Calculated properties

We ran MEAM (force field) on CSi7 (P3m1) (at 6 GPa) and found that its volume is 17 Å³ per atom.
When Sr2HfTiO6 (P4/mmm) (at 3 GPa) is calculated with PBE, the volume is 13 Å³ per atom.
When Pb2BiNbO6 (Amm2) is calculated with PBE, the crystallographic density D_x is 7.446 g/cm^3, the average nearest-neighbor distance is 2.070 Å, the a is 8.066 Å, the unit-cell parameter b is 6.395 Å, the c-axis lattice parameter is 7.023 Å and the mean bond length between the Bi site and its 2 nearest neighbours is 2.242 Å.
We ran vdW-DF-C09 on an atomically thin sheet of ZrSSe (remark: doubtful) and found that its direction-averaged hole mass m_h (harmonic mean) is 1.728 m_0.
When InGaAlN3 (P3m1) is calculated with PBE, the volume is 13 Å³ per atom.
We ran rev-vdW-DF2 on Ge3SO6 (Cmcm) (at 4 GPa) and found that its volume is 14 Å³ per atom.
When Ca4NSbBr2 (I-4m2) is calculated with PBEsol (remark: doubtful), the direction-averaged hole mass m_h (harmonic mean) is 0.887 m_0.
When BaSnHf2O6 (Pmm2) (under biaxial strain of +1.6% in the (001) plane, other dimensions fixed) is calculated with r2SCAN, the E_strained − E_unstrained is 7.646 meV atom⁻¹ and the average in-plane stress (σ_xx + σ_yy)/2 (tensile > 0) is 5.562 GPa.
When BaPbZr2O6 (Pmm2) is calculated with PBE, the effective mass of electrons is 0.69 m_0.
We ran PBE+D3(BJ) on WMo2VSe8 (P-6m2) and found that its a is 3.281 Å, its c-axis lattice parameter is 25.25 Å, its crystallographic density D_x is 7.469 g/cm^3 and its average nearest-neighbor distance is 2.516 Å.
We ran SevenNet-l3i5 (machine-learned potential) on Bi2Te (P-3m1) ((0001) plane strained biaxially by -0.75%) and found that its volume is 36 Å³ per atom.
We ran PBE on CoNiCuAl (F-43m) (remark: not the ground state) and found that its DOS within ~0.2 eV of E_F is 1.201 states/eV per atom, its average Fermi velocity is 2.318 10⁵ m/s, its spin polarization near the Fermi level is -56.26 % and its maximum atom-resolved spin moment is 0.770 μB.
When half-Heusler TiPtGe (F-43m) (-0.5% biaxial strain in the (111) plane) is calculated with PBEsol (remark: without LO-TO splitting), the maximum zone-center phonon frequency (no LO-TO splitting) is 251 cm-1.
When ordered Ga0.5Al0.5As (P3m1) is calculated with GFN1-xTB (tight binding), the lowest optical phonon frequency at Γ (imaginary shown as negative) is 41.41 cm-1.
When Ba3TaHf2O9 (P4/mmm) is calculated with SevenNet-l3i5 (machine-learned potential) (remark: without LO-TO splitting), the maximum zone-center phonon frequency (no LO-TO splitting) is 625 cm-1.
When Li2ScTa (Pmm2) (+0.75% [100] uniaxial strain) is calculated with LDA, the volume is 18 Å³ per atom.
When SnPb (Fm-3m) (lattice fixed to that of SnSb) is calculated with PET-OMAD-S (machine-learned potential), the shear modulus (VRH average) is 18.28 GPa, the Hill-averaged Young's modulus is 50.12 GPa, the C11 is 150.5 GPa, the C12 is 21.69 GPa, the C44 is 4.94 GPa and the ν_VRH is 0.371.
We ran GW (G₀W₀@PBE) on MgZnO2 (R3m) and found that its calculated minimum vertical band gap is 3.413 eV. In the lab, MgZnO2 (alloy, P63mc) shows a band gap of 4.5 eV (film).
We ran HSE06 on PbHfO3 (P4mm) (lattice fixed to that of PbTiO3) and found that its calculated energy gap is 3.1 eV. As measured, unstrained PbHfO3 (perovskite, Pbam) has a band gap of 3.4 eV (optical measurement).
We ran PBE on BiTaO4 (Cmc21) (+1.5% [100] uniaxial strain) and found that its distance from oxygen to the furthest atom in its first coordination sphere is 2.414 Å and its mean transverse normal strain is -0.605 %.
When Al3B4N6P (Imm2) ((100) plane strained biaxially by +2%) is calculated with PBE, the a is 2.740 Å, the unit-cell parameter b is 2.930 Å, the c-axis lattice parameter is 30.94 Å, the crystallographic density D_x is 3.198 g/cm^3, the average nearest-neighbor distance is 1.718 Å and the shortest B nearest-neighbour distance is 1.622 Å.
When GdCuSn (P63mc) is calculated with PBE, the formation energy per atom is -0.6 eV per atom.
When K2NiF6 (Fm-3m) (lattice fixed to that of Rb2NiF6) is calculated with PBE, the average nearest-neighbor distance is 2.094 Å and the mean bond length between the K site and its 12 nearest neighbours is 3.070 Å.
We ran r2SCAN on anatase-type ZrO2 and found that its formation energy per atom is -3.7 eV per atom. In the lab, ZrO2 (phase not stated) shows a formation enthalpy of -1100 kJ/mol (298 K).
When ordered W0.75Mo0.25Se2 (P-6m2) (-0.75% [1-100] uniaxial strain) is calculated with GFN1-xTB (tight binding), the volume is 19 Å³ per atom.
When HfTaNbC3 (P-3m1) (0% unlike-species pairs, P-3m1 ordering) is calculated with PW91 (remark: doubtful: it includes the strain energy of another functional's geometry), the ΔE vs. P3m1 order is 9.272 meV atom⁻¹.
When ThCr2Si2-type BaNi2As2 (at 1.5 GPa) is calculated with PBE, the a is 4.131 Å, the c-axis lattice parameter is 11.75 Å, the crystallographic density D_x is 6.701 g/cm^3 and the average nearest-neighbor distance is 2.573 Å. Measurements on BaNi2As2 (I4/mmm) at ambient pressure find a = 4.142 Å.
When NbW3Se8 (Pmm2) (-2% [100] uniaxial strain) is calculated with r2SCAN+D3(BJ), the a is 3.272 Å, the unit-cell parameter b is 12.98 Å, the c-axis lattice parameter is 5.811 Å, the crystallographic density D_x is 8.589 g/cm^3, the average nearest-neighbor distance is 2.530 Å and the shortest Se nearest-neighbour distance is 2.527 Å.
When ordered MoSe1.5Te0.5 (P3m1) ((0001) plane strained biaxially by -2.4%) is calculated with PBE+D3(BJ) (remark: doubtful), the direction-averaged hole mass m_h (harmonic mean) is 1.839 m_0.
We ran PET-OMAD-S (machine-learned potential) on Ti2PBr (P-6m2) (+1% biaxial strain in the (0001) plane) and found that its volume is 16 Å³ per atom.
When ordered MoSe1.25S0.75 (Cm) ([010] axis strained by +1%, remaining dimensions unchanged) is calculated with rev-vdW-DF2, the direction-averaged hole mass m_h (harmonic mean) is 0.896 m_0, the E_strained − E_unstrained is 1.013 meV atom⁻¹ and the uniaxial tensile stress (negative in compression) is 1.841 GPa.
We ran PBEsol on Cu2AuCl3 (P-3m1) and found that its formation energy per atom is -0.2 eV per atom.